Calculated properties

formula	space group	system	measured	functional	remark	result
CoCuSi4(11-20) surface	R-3m	5.8 Å film	-	PET-OMat-S (machine-learned potential)	-	surface energy 1.2 J/m²
diamond cubic elemental silicon(111) surface	Fd-3m	6.3 Å film, hydrogen-capped	-	rSCAN	-	ionization energy 5.1 eV
ordered Cd0.5Hg0.5Se0.5Te0.5(11-20) surface	R3m	4.5 Å film	-	PBEsol	-	mean distance to the nearest neighbour 2.621 Å; distance between the film's outermost nuclei 2.987 Å; shortest distance between two atoms 2.561 Å
CoFe	-	(110) film, about 8 Å thick, with Al for the outermost Fe	-	RPBE	-	density of states within about 0.2 eV of the Fermi level 0.580 states/eV per atom; spin polarisation near the Fermi level -8.90 %; largest spin moment on one atom 2.707 μB
fcc copper(110) surface	-	8.8 Å film	bulk Cu (Fm-3m): band gap 0 eV (a metal, no gap)	r2SCAN+rVV10	-	calculated band gap 0.0 eV
2H epsilon-gallium monoselenide	-	sheet, 4 layers	bulk GaSe (2H epsilon layered hexagonal, P-6m2): smallest direct gap 2.02 eV (300 K, optical absorption)	HSE06@PBE	-	calculated smallest direct gap 1.818 eV
ordered Sc0.5In0.5N(10-10) surface	R-3m	4.7 Å film	-	PBE	-	work function 4.4 eV
Na2MgSiO4	Pc	neutral magnesium self-interstitial (Mg_i), 32-atom cell, from the pure elements	-	MACE-MPA-0 (machine-learned potential)	-	formation energy 2.1 eV
2H-zinc monoselenide(10-10) surface	-	7.0 Å film	ZnSe (F-43m): surface energy 0.6 J/m² ((110) face, fracture energy, fracture experiments)	PBE	-	surface energy 0.3 J/m²
ordered PdGe0.5Si0.5	Pmn21	-	-	PBE	-	density of states within about 0.4 eV of the Fermi level 0.267 states/eV per atom
RbBSe3(001) surface	P21/c	5.9 Å film	-	PET-OMat-S (machine-learned potential)	-	surface energy 0.2 J/m²
Ga4Al2PN5	C2	-	-	PET-OMAD-S+D3(BJ) (machine-learned potential)	-	longitudinal speed of sound in a polycrystal 7.482 km/s; transverse speed of sound in a polycrystal 4.116 km/s; elastic Debye temperature 594.1 K
B2NP	R3m	-	-	vdW-DF-cx	doubtful: it includes the strain energy of another functional's geometry	formation energy -0.5 eV per atom
diarsenic triselenide	-	neutral arsenic monovacancy (VAs) in a sheet, 30-atom cell	-	HSEsol	doubtful	ionization energy 5.6 eV
NiPt(11-20) surface	P-6m2	8.2 Å film	-	vdW-DF-cx	doubtful: it includes the strain energy of another functional's geometry	surface energy 2.6 J/m²
ordered Sn0.5Ge1.5Pb(100) surface	I-4m2	4.5 Å film	-	LDA	doubtful: it includes the strain energy of another functional's geometry	surface energy 0.6 J/m²
alpha-PbO2-type tin(IV) oxide(100) surface	-	4.8 Å film	SnO2 (Pbcn): band gap 3.79 eV (film, (100) face, optical transmittance)	PBE+rVV10L	-	calculated band gap 1.3 eV
CaPbTi2O6	P4/mmm	-	-	r²SCAN	-	volume 12 Å³ per atom
TiTa3C4	Pmmm	-	-	PBE	-	lattice constant a 3.143 Å; lattice constant b 4.443 Å; lattice constant c 6.284 Å
RuWO5	Pmma	substitutional tantalum on the tungsten site (TaW), 1 in 4	-	RPBE	-	density of states within about 0.4 eV of the Fermi level 0.208 states/eV per atom
MnZn	Pm-3m	-	-	WC	not the ground state	magnetic moment 1.4 μB per atom
MnP-type nickel monogermanide(010) surface	-	3.5 Å film	-	PET-OMat-S (machine-learned potential)	-	surface energy 1.1 J/m²
BAl2As2Sb	Imm2	(100) surface, 3.9 Å film	-	LDA	doubtful: it includes the strain energy of another functional's geometry	surface energy 0.8 J/m²
Ga5AlSb6	C222	-	-	MACE-MPA-0+D3(BJ) (machine-learned potential)	-	bulk modulus 56 GPa